Task: estimate the PBEsol result for Zr3Ru2Ir [P4/mmm].
Answer: incompressibility 203 GPa

Q: What does MACE-MPA-0 (machine-learned potential) give for Cr3Co [Pm-3n]?
A: The incompressibility is 153 GPa.

Q: What does SevenNet-l3i5+D3(BJ) (machine-learned potential) give for Cd$_{2}$Hg$_{2}$SeTe$_{3}$ [P3m1, #156] (SL with (m, n) = (2, 2))?
A: The incompressibility is 39 GPa.

Q: What does MACE-MPA-0 (machine-learned potential) give for Hf$_{2}$Sc$_{2}$IrNi$_{2}$Zn [R$\bar{3}$m, #166] (SL with (m, n) = (2, 2))?
A: The incompressibility is 122 GPa.

Q: What does PET-OMat-S (machine-learned potential) give for Ti$_{2}$RhAu$_{3}$ [P4mm, #99]?
A: The incompressibility is 159 GPa.

Q: What does PBEsol give for NbAs [I4$_{1}$md, #109]?
A: The incompressibility is 177 GPa.
When it is measured, the bulk modulus is 179.6 GPa (tetragonal, powder, 300 K, high-pressure XRD).

Task: estimate the SevenNet-l3i5 (machine-learned potential) result for ScTiRuCo [P4mm, #99].
Answer: incompressibility 192 GPa

Task: estimate the PBEsol result for CaUSi$_{4}$ [I$\bar{4}$m2, #119] (SL with (m, n) = (1, 1)).
Answer: incompressibility 96 GPa

Task: estimate the r2SCAN result for ordered PbSe$_{0.5}$S$_{0.5}$ [P$\bar{3}$m1, #164] (SL with (m, n) = (3, 3)).
Answer: incompressibility 55 GPa

Task: estimate the SevenNet-l3i5 (machine-learned potential) result for ZrNb$_{2}$Cd [P4$_{2}$/mmc, #131].
Answer: incompressibility 144 GPa

Task: estimate the PBEsol result for CuAu-ordered CuInSe$_{2}$.
Answer: incompressibility 64 GPa
In experiments on CuInSe2 (chalcopyrite, I-42d), the bulk modulus is 62 GPa.

Q: What does PET-MAD-S 1.6 (machine-learned potential) give for Al$_{2}$NbVO$_{8}$ [Pmma, #51] (SL with (m, n) = (2, 2))?
A: The incompressibility is 192 GPa.

Q: What does r2SCAN give for PtAlIn [P4/mmm] (2 + 2 superlattice)?
A: The incompressibility is 123 GPa.

Task: estimate the SevenNet-l3i5 (machine-learned potential) result for CsAg$_{2}$IBrCl [Amm2, #38] (SL with (m, n) = (1, 1)).
Answer: incompressibility 8 GPa

Q: What does PET-OMat-S (machine-learned potential) give for Mg$_{4}$RhNi$_{2}$Ag [R$\bar{3}$m, #166]?
A: The incompressibility is 87 GPa.

Q: What does optB88-vdW give for PdTeSe [P3m1, #156] (SL with (m, n) = (1, 1))?
A: The incompressibility is 56 GPa.

Q: What does PET-OMat-S (machine-learned potential) give for TaNbFe2Ni4 [P4/mmm] (1 + 1 superlattice)?
A: The incompressibility is 183 GPa.

Q: What does PET-OMat-S (machine-learned potential) give for Cu$_{3}$C [R$\bar{3}$c, #167]?
A: The incompressibility is 74 GPa.

Q: What does MACE-MPA-0 (machine-learned potential) give for RhSiS [P2$_{1}$/c, #14]?
A: The incompressibility is 99 GPa.

Task: estimate the SevenNet-0 (machine-learned potential) result for Ga2Se2S [I41md].
Answer: incompressibility 23 GPa

Q: What does HSE06 give for AlB2-type LuB$_{2}$ [P6/mmm, #191]?
A: The incompressibility is 183 GPa.

Task: estimate the MACE-MPA-0 (machine-learned potential) result for Nb$_{2}$Ir$_{3}$Ru$_{3}$ [P$\bar{6}$m2, #187] (SL with (m, n) = (1, 1)).
Answer: incompressibility 324 GPa

Q: What does PET-OMat-S (machine-learned potential) give for YSiGe [I$\bar{4}$m2, #119] (SL with (m, n) = (1, 1))?
A: The incompressibility is 73 GPa.

Task: estimate the PET-MAD-S 1.6 (machine-learned potential) result for Ba2HFI2 [P21/m] (periodic 2/2 multilayer).
Answer: incompressibility 27 GPa